compound, space group, case, measured, functional, remark, result
Ag3TeF, "R3, #146", -, -, SevenNet-0 (machine-learned potential), -, volume per atom 22.1 Å3/atom
Be2Si2AsP3, "C2, #5", -, -, DFT-r2SCAN, -, hole effective mass (harmonic mean over directions) 0.282 m_0; highest Γ-point phonon frequency of the simulation cell 588.0 cm^-1; enthalpy of mixing ΔH_mix from the I-42d end members BeSiP2 and BeSiAs2 4.272 meV per atom
Ca5NbO6, C2/m, -, -, AM05, "doubtful: a missing or small moment may come from starting with too little spin, or none", theoretical E_gap 0.00 eV
PdCuBa2Ge6, "Amm2, #38", -, -, DFT-HSE06, -, theoretical E_gap 0.00 eV
delafossite CuAlO2, R-3m, +3% biaxial strain in the (10-10) plane, -, r²SCAN-L, -, strain energy 24.16 meV per atom; mean biaxial stress (tension positive) 12.51 GPa
Sn3Ge2Si, "Imm2, #44", -, -, DFT-HSE06, doubtful: it includes the strain energy of another functional's geometry, formation enthalpy 0.06 eV atom⁻¹
PbSn5S2Se4, "C2/m, #12", -, -, DFT-r2SCAN, -, volume per atom 26.6 Å3/atom
SnCo2Mn, "Fm-3m, #225", +1.5% (001) biaxial strain, -, DFT (LDA), -, theoretical E_gap 0.00 eV
Cu3In, I4/mmm, -, -, MACE-MPA-0 (machine-learned potential), without LO-TO splitting, highest optical phonon frequency at Γ 197 cm^-1
TlLi2NaI4, "Cmmm, #65", -, -, DFT-r2SCAN, -, volume per atom 34.3 Å3/atom
HgCd4S3Te2, "R3m, #160", -, -, DFT-r2SCAN, -, lattice constant a 4.352 Å; lattice constant c 53.41 Å; density ρ 5.696 g/cm³; average nearest-neighbour interatomic distance 2.626 Å; smallest first-neighbour distance of sulfur 2.533 Å; maximum first-shell bond length around sulfur 2.617 Å
ZnVNb2, "P4/mmm, #123", -, -, DFT-HSE06, -, electronic density of states near the Fermi level (within about 0.2 eV) 0.622 states/eV per atom; average band velocity magnitude at EF 4.471 10⁵ m/s
SnCa2Se3, "P-3m1, #164", -, -, OFR2, -, formation enthalpy -1.54 eV atom⁻¹
Nb2Mg3O8, "C2/m, #12", -, -, DFT-r2SCAN, -, theoretical lowest direct band-gap energy E_dir 4.936 eV
InP, -, -, volume = 25.27 Å³/atom (diffraction), Vashishta (force field), -, volume per atom 25.3 Å3/atom
SbGa4PAs4, R3m, at 2 GPa, -, DFT-PBEsol, -, electronic density of states near the Fermi level (within about 0.2 eV) 0.341 states/eV per atom
TiHfSb, I4/mmm, -, -, PET-MAD-S 1.6 (machine-learned potential), -, formation enthalpy -0.45 eV atom⁻¹
InSc3N4, "I4/mmm, #139", -, -, r²SCAN0, -, theoretical E_gap 2.58 eV
hexagonal La2O3, -, -1.5% [11-20] uniaxial strain, unstrained La2O3 (P-3m1): refractive index = 1.89 (at 2000 nm), HSE06+BSE, doubtful, electron–hole binding energy of the lowest direct excitonic state 0.492 eV; n at 589 nm including e–h interaction 2.195
TaTi2C3, P-6m2, -, -, SevenNet-l3i5 (machine-learned potential), -, volume per atom 11.0 Å3/atom
PtZrGeSi, "Pmn2_1, #31", -, -, DFT-r2SCAN, -, formation enthalpy -0.63 eV atom⁻¹
TiZrN2, "R-3m, #166", -, -, r²SCAN+SOC, -, electronic density of states near the Fermi level (within about 0.2 eV) 0.391 states/eV per atom; average band velocity magnitude at EF 6.805 10⁵ m/s
HgCu2GeS2Te2, "Fmm2, #42", +1.6% (010) biaxial strain, -, DFT-HSE06, -, volume per atom 25.0 Å3/atom
CuYOS, "P4/nmm, #129", constrained to the YCuOSe lattice, -, DFT-r2SCAN, -, theoretical E_gap 1.57 eV